Al₆CoGa₂ (P6̄2m, hexagonal) / r²SCAN / bulk modulus: 86 GPa
Cd2ZnSe2S (Cmc21) / r²SCAN / density: 5.23 g/cm³ / energy above competing phases: 24 meV/atom / cohesive energy: 2.75 eV/atom
Mn₂NZn (P6₃/mmc, hexagonal), ISPIN = 1 / r²SCAN / formation energy: 0.11 eV/atom
N₃Y₂Zr (P3̄m1, trigonal) / r²SCAN / shear modulus: 147 GPa / Young's modulus: 354 GPa
CoLaSb₃ (Pbcm, orthorhombic) / r²SCAN / bulk modulus: 66 GPa
AgZn2InSe4 (I-42m) / r²SCAN+rVV10 / shear modulus: 19 GPa / Young's modulus: 53 GPa
lithium magnesium nitride (Pnma, orthorhombic) / r²SCAN+rVV10 / volume: 10.3 Å³/atom
V3C (P6322), (10-11) surface / r²SCAN / work function: 3.66 eV
Al₃IrZr₂ (R3̄m, rhombohedral), (202̄5) surface plane / r²SCAN / surface energy: 2.15 J/m2
Ba3P6O6N8 (P-3) / r²SCAN / calculated band gap: 5.12 eV
CoGeMg (P4/nmm, tetragonal) / r²SCAN / volume: 15.2 Å³/atom
BrI₂Si (C2/m, monoclinic), (112̄) surface plane / r²SCAN+rVV10 / surface energy: 0.11 J/m2
N₄OTi₅ (Immm, orthorhombic) / r²SCAN / magnetic moment: 0.00 μB/atom
CdO₆Sb₂ (P3̄1m, trigonal) / HSE / calculated band gap: 3.53 eV [experimental value: band gap = 3.48 eV (powder, diffuse reflectance)]
In2V2O7 (Fd-3m), start: HSE06 / spin-polarised G0W0 from HSE06 (with r²SCAN+U's spin-orbit coupling added) / band gap by G0W0 from HSE06 with spin-orbit coupling: 1.87 eV / splitting of the conduction edge between the spins by G0W0 from HSE06 with spin-orbit coupling: 0.26 eV / margin from the conduction edge up to the lowest empty d level by G0W0 from HSE06 with spin-orbit coupling: 0.26 eV
CuCrZrSe4 (Imma), (010) surface / r²SCAN / surface energy: 0.69 J/m2
Cu5O2(AsO4)2 (P-1) / r²SCAN+U+rVV10 / bulk modulus: 99 GPa
ErIO (P4/nmm, tetragonal) / r²SCAN+rVV10 / volume: 23.0 Å³/atom
half-Heusler MgPtSb (F4̄3m, cubic) / r²SCAN / bulk modulus: 105 GPa
HfTi5N5 (C2/m) / r²SCAN / magnetic moment: 0.00 μB/atom
AsCaFeO₅ (P1̄, triclinic) / r²SCAN+U / shear modulus: 52 GPa / Young's modulus: 134 GPa
SrGeSe2 (Pmc21) / HSE / calculated least direct gap: 1.21 eV
AsLaP₄ (P2₁/m, monoclinic) / r²SCAN+D4 / shear modulus: 30 GPa / Young's modulus: 77 GPa
AuSe (C2/m) / r²SCAN / magnetic moment: 0.00 μB/atom
Ni₃O₉Sr₄ (P321, trigonal) / r²SCAN / calculated least direct gap: 1.02 eV
BaBS3 (P21/c) / diffusion Monte Carlo on cohesion (with LDA's fixed nodes) / cohesive energy by diffusion Monte Carlo: 4.60 eV per atom
sodium pentafluorotellurate(IV) (Pbcm, orthorhombic) / derived from diffusion Monte Carlo on cohesion (with LDA's fixed nodes) and from the RPA on formation and cohesion (on r²SCAN's orbitals) / shortfall of the RPA's cohesive energy: 0.11 eV per atom
LiNaO₆V₂ (C2/c, monoclinic) / r²SCAN / magnetic moment: 0.00 μB/atom
GaNb2VO8 (P21212) / r²SCAN / volume: 10.7 Å³/atom
rock salt lanthanum monoantimonide / HSE / calculated band gap: 0.00 eV [experimental value: band gap = 0 eV (NaCl type, a metal, no gap)]
CoNb₃S₆ (P6₃22, hexagonal), (0001) surface plane / r²SCAN+rVV10 / surface energy: 0.78 J/m2
ilmenite-type calcium metastannate, (011̄2) surface plane / r²SCAN / surface energy: 1.14 J/m2